[LDA] ZrFe₄Si₂ (100) (P4₂/mnm, No. 136), slab thickness = 10.3 Å (remark: doubtful: it includes the strain energy of another functional's geometry): surface energy γ = 3.26 J m⁻²
[BEEF-vdW] Pb₃SnSe₄ (100) (I4/mmm, No. 139), slab thickness = 15.2 Å: CBM depth below vacuum = 3.92 eV
[PBEsol] Sn₃Si₁₃ (Pm, No. 6), bismuth-on-tin substitution (Bi(Sn)) (site 2 of 3), substitution level 1/6: substitution energy E_sub = 0.84 eV
[DD-PBE0] Mg3Cd2Zn3Se8 (Pm), Sb substituting for Se (site 7 of 8), 1 in 16 (remark: doubtful): computed max. energy gap near EF = 0.525 eV, net μ_spin per cell = 1 Bohr magnetons, largest local spin magnetic moment μ_spin = 0.351 Bohr magnetons
[HSE06] YCo₂In (001) (Pmma, No. 51), slab thickness = 14.1 Å: computed bandgap = 0.00 eV
[PBEsol] RuPdAs (110) (F4̄3m, No. 216), slab thickness = 8.1 Å: average DOS within approximately ±0.2 eV of the Fermi level = 0.616 states/eV per atom
[PBEsol] WIrCo2, (010) film, about 9 Å thick ({10-10} on the underlying hexagonal axes): magnetization M = 0.16 μ_B/atom
[r²SCAN+D4+SOC] CuIn₂Sb₂ (001) (P2₁/c, No. 14), slab thickness = 11.2 Å: average DOS within approximately ±0.2 eV of the Fermi level = 0.339 states/eV per atom
[PBEsol] InGa₃N₂As₂ (112̄0) (P3m1, No. 156), slab thickness = 7.2 Å: IP = 4.91 eV
[HSE12s] NbRh8 (I4/mmm), (001) surface, 5.7 Å film: work function φ = 4.75 eV
[HISS] V₂WSi₆ (001) (C222, No. 21), slab thickness = 12.7 Å (remark: doubtful: it includes the strain energy of another functional's geometry): surface energy γ = 1.74 J m⁻²
[r2SCAN] HfZrTi2N4 (R-3m), (11-20) surface, 7.8 Å film: surface energy γ = 2.87 J m⁻²
[HSE06+D3] ZnPS₃ (P1̄, No. 2): computed minimum direct band gap = 4.063 eV
[r2SCAN] bismuth triselenide (R3̄c, No. 167): mean atomic volume = 31.5 Å^3/atom [measured: Bi2Se3 (R-3m): volume 28.38 Å³/atom (diffraction)]
[PBEsol] indium metal (I4/mmm, No. 139), arsenic at a substitutional site (As(In)), substitution level 1/32: mean distance between the dopant and its 12 nearest neighbours = 3.242 Å, atomic volume change ΔΩ/Ω0 = -0.834 %
[PBEsol] Sc₆Se₂Te₃S (C2, No. 5): formation enthalpy = -1.48 eV per atom
[mBEEF] VGa₂Al₈ (P1̄, No. 2): average DOS within approximately ±0.4 eV of the Fermi level = 0.408 states/eV per atom
[r2SCAN] Pd5Cu2Sb (I4/mmm), (100) surface, 4.0 Å film: surface energy γ = 1.47 J m⁻²
[PBEsol] HfTiAl₄ (F4̄3m, No. 216), zinc-on-aluminum substitution (Zn(Al)), substitution level 1/32: substitution energy E_sub = -0.20 eV
[PBEsol+DMFT] MnGaSn (001) (I4/mmm, No. 139), slab thickness = 6.1 Å: maximum dynamically screened moment of a d shell in the paramagnetic state = 2.941 Bohr magnetons, highest instantaneous on-site magnetic moment of the d electrons = 3.242 Bohr magnetons
[SevenNet-l3i5 (machine-learned potential)] In₂Al₃P₃Sb₂ (R3m, No. 160), germanium-on-indium substitution (Ge(In)) (next to 1 P and 3 Sb), substitution level 1/8: substitution energy E_sub = 0.24 eV
[PBEsol+SOC] GdCuGe (P6₃/mmc, No. 194): magnetization M = 2.33 μ_B/atom
[HSE06] Ca₄Ni₄OF₂₃ (P1, No. 1): computed max. energy gap near EF = 3.133 eV, computed energy gap between occupied and unoccupied states = 3.133 eV, largest local spin magnetic moment μ_spin = 0.933 Bohr magnetons
[N12] BaCuO₆I (P312, No. 149): largest local spin magnetic moment μ_spin = 0.793 Bohr magnetons
[HSE06] HfFe2Ni3 (Imm2): mean atomic volume = 13.3 Å^3/atom
[r2SCAN] HfZrAg (P4/nmm), (100) surface, 4.6 Å film: computed bandgap = 0.00 eV
[r²SCAN+D3(BJ)-ATM] CaPtZnAl2 (I4mm), neutral Al vacancy, 25-atom cell: average DOS within approximately ±0.4 eV of the Fermi level = 0.454 states/eV per atom
[HISS] KHS (R3m), (11-20) surface, 12.3 Å film: IP = 5.88 eV
[LDA+U] CsZnAs (010) (C2/m, No. 12), slab thickness = 10.4 Å: computed minimum direct band gap = 1.069 eV
[LDA] TiSnS₄ (P2₁/c, No. 14): softest optical mode frequency at q = 0 (negative if unstable) = 68.94 cm⁻¹
[LAK] RuO2 (Pa-3), V substituting for Ru, 1 in 8 (remark: doubtful: it includes the strain energy of another functional's geometry): substitution energy E_sub = -3.29 eV
[HSE06] copper chromate (C2/c, No. 15), neutral copper vacancy (V(Cu)), pure-element reservoirs, 36-atom supercell (remark: doubtful: it includes the strain energy of another functional's geometry): formation energy = 2.29 eV